r2SCAN+rVV10 predicts that the (100) surface of ScIrO4 (P21/c) has a semilocal electron affinity of 5.23 eV and a semilocal ionisation energy of 5.47 eV.
DFT-r2SCAN gives KTi9Ta3C8O6 (P31m) (face: (2 -1 4)) a mean surface energy of the equilibrium shape of 0.72 J/m², a share of the equilibrium shape on its main form of face of 63 %, a flatness of the equilibrium shape of 4.12, an elongation of the equilibrium shape of 1, a sphericity of the equilibrium shape of 0.64 and a formation energy of a 5 nm particle of -1.611 eV per atom.
GW (G₀W₀@r2SCAN) gives Li3VO4 (P-43m) a calculated band gap of 6.75 eV. Experimentally, Li3VO4 (Pmn21) has an optical gap of 3.87 eV (single crystal, UV-visible transmission edge).
DFT-r2SCAN gives Ru2Nb (#71) a density of 10.85 g/cm³, an energy above competing phases of 260 meV/atom, a cohesive energy of 6.33 eV/atom and a states at Fermi level of 1.28 per eV per atom.
r2SCAN+U gives a neutral oxygen-site vacancy in FeCdMg30O32 (#123) a change of the net moment by a vacancy of 0.00 μB.
r2SCAN+U gives a beta-V6Fe4Cu3O24(010) slab a surface energy of 0.54 J/m2.
DFT-HSE06 predicts that Gd2O3 (#166) has a calculated band gap of 5.00 eV. Experiment gives Gd2O3 (Ia-3) a band gap of 5.5 eV.
DFT-r2SCAN gives SnSO4 (#62) a shear modulus of 8 GPa and a Young's modulus of 20 GPa.